Calculated properties

| Compound | Symmetry | System | Functional | Remark | Result | experiment |
|---|---|---|---|---|---|---|
| tetragonal Na14Li | I4/m | - | DFT-r2SCAN | - | density 1.00 g/cm³; energy above competing phases 7 meV/atom; cohesive energy 1.10 eV/atom; states at Fermi level 0.42 per eV per atom | - |
| Ni6IrO8 | Fm-3m | - | DFT-r2SCAN | - | density 7.60 g/cm³; energy above competing phases 97 meV/atom; cohesive energy 4.88 eV/atom; states at Fermi level 0.46 per eV per atom | - |
| hexagonal TlLaTe2 | P63/mmc | - | r2SCAN+rVV10 | - | formation energy -1.31 eV per atom | - |
| triclinic Li4HgCdSn2S8 | P1 | - | DFT-HSE06 | - | calculated band gap 2.99 eV | - |
| rhombohedral Li7NbO6 | R3 | - | DFT-HSE06 | - | calculated least direct gap 5.70 eV; density 3.10 g/cm³; energy above competing phases 37 meV/atom | - |
| K8Mg8RhBi7 | P4mm | - | r2SCAN+rVV10 | - | density 4.47 g/cm³; cohesive energy 2.40 eV/atom | - |
| monoclinic Rh2FeGa | P21 | - | DFT-r2SCAN | - | bulk modulus 198 GPa | - |
| monoclinic Ba2Ge3SiO10 | C2/m | - | DFT-HSE06 | - | formation energy -2.30 eV per atom | - |
| monoclinic TaW3B4 | Cm | - | DFT-r2SCAN | - | magnetic moment 0.00 μB per atom | - |
| Mn10AlSi9N20 | P1 | - | DFT-r2SCAN | - | density 4.36 g/cm³; energy above competing phases 41 meV/atom; cohesive energy 5.35 eV/atom | - |
| Zr3AlC | Pm-3m | - | DFT-r2SCAN | - | calculated band gap 0.00 eV | - |
| tetragonal Cu2VBr5 | I4/m | - | DFT-r2SCAN | - | density 5.00 g/cm³; energy above competing phases 77 meV/atom; states at Fermi level 0.55 per eV per atom | - |
| Mg16Cd7Sb2Te23 | P1 | - | HSEsol | - | formation energy -0.80 eV per atom | - |
| orthorhombic KAcSiO4(001) surface | Pnma | - | DFT-r2SCAN | - | surface energy 0.97 J/m² | - |
| orthorhombic SrCu2SnSe4(031) surface | Ama2 | - | DFT-r2SCAN | may be polar | surface energy 0.42 J/m² | - |
| monoclinic PbZnIn4V6O24 | C2/m | - | r2SCAN+U | - | magnetic moment 0.00 μB per atom | - |
| orthorhombic Li3VO4 | Pmn21 | - | evGW0 from r2SCAN | - | least direct gap by evGW0 7.75 eV | optical gap 3.87 eV (single crystal, UV-visible transmission edge) |
| orthorhombic Be2AsN3 | Cmc21 | interstitial H atom | DFT-r2SCAN | - | binding energy of one added H atom -2.28 eV; volume that one added H atom takes up 8.2 Å³; change of the cell's net moment with one H atom added 1 μB | - |
| orthorhombic NaBaCuSe2(103) surface | Fddd | - | DFT-r2SCAN | - | surface energy 0.26 J/m² | - |
| BeSi4O9 | Aem2 | - | DFT-r2SCAN | - | volume 12.5 Å³ per atom | - |
| CsGaS2-mC16 | C2/c | - | evGW0 | - | calculated band gap 5.46 eV | - |
| triclinic K6LiAl3Ge2O12(012) surface | P1 | - | DFT-r2SCAN | perhaps lowered by a distortion | surface energy 0.90 J/m² | - |
| Bi4Si3Se12 | I-43d | - | DFT-HSE06 | - | calculated least direct gap 1.91 eV; calculated band gap with spin-orbit coupling 1.25 eV | - |
| tetragonal Cs2UO4 | I4/mmm | - | DFT-HSE06 | - | calculated band gap 3.65 eV | - |
| triclinic Cs2Ni5Al2O6(AsO4)2(001) surface | P-1 | - | r2SCAN+U+rVV10 | - | surface energy 0.18 J/m² | - |
| monoclinic K7La5H2O10 | C2/m | gap: HSE06, wavelength: 589, thickness: 500 | r2SCAN with independent particles and HSE06's gap, at 589 nm | - | refractive index at 589 nm, if that lies below the direct gap 1.84; birefringence at 589 nm, if that lies below the direct gap 0.084 | - |
| cubic Cs2LiGe3As | P213 | - | the study of doping limits (r2SCAN, against HSE06's band edges) | - | p-type doping limit above the valence-band top 0.54 eV; n-type doping limit below the conduction-band bottom 0.76 eV; lower doping limit 0.54 eV | - |
| orthorhombic SrNdGaO4 | Aem2 | Hf substituting for Ga | the study of a defect in HSE06 (with r2SCAN's lattice and size correction) | 4f levels left out | Hf's donor level below the conduction-band bottom, by HSE06 0.08 eV; defect's deepest level by HSE06, from the nearer band edge 0.08 eV | - |
| orthorhombic Ag2PdCl4 | Pbca | S substituting for Cl | the study of a defect (r2SCAN+rVV10, against HSE06's band edges) | - | defect's formation energy in mid-gap, under the growth that favours it 1.55 eV | - |
| orthorhombic SnP2O7 | P212121 | - | r2SCAN+rVV10 | - | calculated band gap 4.44 eV | - |
| monoclinic Ag11V12O36 | C2 | - | r2SCAN+U | - | volume 14.5 Å³ per atom | - |
| monoclinic CuIn3Se5 | Pm | neutral vacancy on the Cu sublattice | r2SCAN+rVV10 | - | change of the net moment by a vacancy 0.00 μB | - |